Calculated properties

crystal  symmetry  system  method  average volume per atom [Å³ per atom]  experiment
ordered W0.25Mo0.75N  P-3m1  -  MACE-MPA-0 (machine-learned potential)  10  -
TiTaCN  Cm  -  GGA-PBEsol  10  -
WGeSi  Pmc21  -  GGA-PBEsol  15  -
AgGaSeS  I212121  -2% biaxial strain in the (001) plane  r²SCAN  23  -
Li4AsH  I41/a  -0.75% uniaxial strain along [001]  r²SCAN+D3(BJ)-ATM  15  -
PdNiSi2  Pmc21  -  SevenNet-l3i5 (machine-learned potential)  14  -
ordered Sn0.5Ge0.5O2  Pmn21  -  rigid-ion Morse (force field)  11  -
Pb2HfTiO6  Pmm2  +2.4% biaxial strain in the (001) plane  GGA-PBE  14  -
W2MoS6O3  Cmmm  at 3 GPa  GGA-PBE  22  -
alpha-BeSO4  -  -  TPSS  12  volume 11.59 Å³/atom (diffraction)
TlGaTi2S6  Pmm2  -1.5% uniaxial strain along [100]  GGA-PBEsol  23  -
SrTiO3  P4/mbm  -  PET-OMAD-S+D3(BJ) (machine-learned potential)  12  SrTiO3 (Pm-3m): volume 11.91 Å³/atom (diffraction)